DFT results

[PBE+rVV10L] 3R-TaS2, two-dimensional crystal, 1-layer-thick film: formation energy = -1.06 eV per atom
[LDA] Se2 Sn1 Te2 W1 (space group P-1) (remark: doubtful: it includes the strain energy of another functional's geometry): formation energy = -0.12 eV per atom
[PET-OMat-S (machine-learned potential)] CdZnSSe (space group P3m1): formation energy = -0.68 eV per atom
[SevenNet-0 (machine-learned potential)] Al2 Hf2 Ni1 Ti3 Zr1 (space group Pm): formation energy = -0.31 eV per atom
[PBE] monoclinic Ag2CO3 (remark: doubtful: it includes the strain energy of another functional's geometry): formation energy = -0.72 eV per atom [expt.: formation enthalpy -506.14 kJ/mol (298 K)]
[r2SCAN] Be2Pb2AsP3 (space group R3m): formation energy = 0.01 eV per atom
[PET-OMAD-S (machine-learned potential)] Al1 Ge1 Na1 (space group P4/nmm): formation energy = -0.19 eV per atom
[r2SCAN] PdTe2 (space group Pa-3): formation energy = -0.30 eV per atom [expt.: PdTe2 (P-3m1): formation enthalpy -75.75 kJ/mol (298.15 K, solution calorimetry)]
[PBE+D3(BJ)] S2 Se4 Sn3 (space group Cm): formation energy = -0.43 eV per atom
[PBE] AlB2-type TiB2 (space group P6/mmm) (remark: doubtful: it includes the strain energy of another functional's geometry): formation energy = -1.05 eV per atom [expt.: formation enthalpy -328.5 kJ/mol (298 K, solute-solvent drop calorimetry)]
[PBEsol] Bi1 Li2 Lu1 S4 (space group C2/m): formation energy = -1.33 eV per atom
[PBE] Cu2 Ge1 Se4 (space group I-42m) (remark: doubtful: it includes the strain energy of another functional's geometry): formation energy = -0.07 eV per atom
[PBE+D3(BJ)] Hf3 S3 Se1 Te2 (space group C2/m): formation energy = -1.31 eV per atom
[PET-MAD-S 1.6 (machine-learned potential)] GaAlS3 (space group C2/m): formation energy = -1.03 eV per atom
[MACE-MPA-0+D3(BJ) (machine-learned potential)] InSbSe3 (space group R3m): formation energy = -0.43 eV per atom
[r2SCAN] Ag1 F6 Ga1 K2 (space group Fm-3m) (remark: doubtful: it includes the strain energy of another functional's geometry): formation energy = -2.65 eV per atom